When Hg3 Sn1 Te5 Zn1 (R3m) is calculated with SOGGA11, the harmonic mean of the directional hole effective masses is 0.760 mₑ. When ordered Hg0.5Zn0.5S (Pna21) (+1% biaxial strain in the (001) plane) is calculated with PET-MAD-S 1.6 (machine-learned potential) (remark: without LO-TO splitting), the highest optical phonon frequency at Γ is 314 cm^-1. We ran PBEsol on Ca1 Ge1 P1 Ru2 (I4mm) and found that its resistivity–mean free path product in the basal plane is 17.18 10⁻¹⁶ Ω m², its (ρλ)_c is 11.44 10⁻¹⁶ Ω m², its Poisson's ratio ν_H in the Hill approximation is 0.260, its polycrystalline longitudinal sound velocity is 5.726 km s⁻¹, its transverse elastic wave velocity in the polycrystal is 3.261 km s⁻¹ and its Debye temperature from elastic constants is 423.0 K. We ran revTPSS on Se4 Sn1 Zr1 (P-1) and found that its D(E) averaged from about 0.4 eV below to about 0.4 eV above E_F is 0.274 states/eV per atom. When Ba1 Hf1 Li2 O4 (I-42m) is calculated with PBEsol, the bulk modulus B_0 is 74 GPa. We ran PBEsol on Cu1 La1 Y1 Zn1 (F-43m) and found that its computed energy band gap is 0.00 eV. When trigonal BaSi2 (-2.25% biaxial strain in the (11-20) plane) is calculated with r²SCAN, the unit-cell edge length a is 4.001 Å, the lattice constant c is 5.257 Å, the density ρ is 4.335 g/cm³, the mean NN distance is 2.678 Å, the shortest Si nearest-neighbour distance is 2.393 Å and the maximum first-shell bond length around silicon is 2.426 Å. In the lab, BaSi2 (high-pressure form, EuGe2 type, P-3m1) shows a density of 4.26 g/cm³. In the lab, unstrained BaSi2 (P-3m1) shows a = 4.061, c = 5.293 Å (polycrystal, powder XRD). When Hf1 P2 Sc1 (I41/amd) is calculated with r²SCAN, the bulk resistivity at room temperature is 19.2 micro-ohm cm. We ran r²SCAN on SrIrFeB2 (I-4m2) and found that its min. optical phonon freq. at Γ (imag. as negative) is 94.83 cm^-1. When Al3 Mn1 Rh2 (P4/mmm) (+0.75% biaxial strain in the (001) plane) is calculated with optB88-vdW, the D(E) averaged from about 0.2 eV below to about 0.2 eV above E_F is 0.367 states/eV per atom, the spin polarisation near the Fermi level is -2.05 % and the maximum spin magnetic moment on a single atom is 2.269 μB. We ran PBEsol on ZrNbFe2 (P4/mmm) and found that its polycrystalline longitudinal sound velocity is 5.632 km s⁻¹, its transverse elastic wave velocity in the polycrystal is 2.637 km s⁻¹ and its Debye temperature from elastic constants is 361.6 K. When Au1 Mg2 N1 (R3m) is calculated with PBEsol, the ΔE_f is -0.61 eV per atom. When ordered CaS0.75Se0.25 (P4/mmm) is calculated with WC, the cell volume per atom is 23.2 Å³/atom. We ran LAK on Cd2 Sn1 Ti1 (P4/mmm) and found that its cell volume per atom is 21.4 Å³/atom. When Ba1 Hf1 O8 V2 (P-3m1) is calculated with PBEsol, the bulk modulus B_0 is 70 GPa. We ran PBEsol on B1 Ga1 S4 Sr1 (P4/nbm) and found that its static k value is 8.3.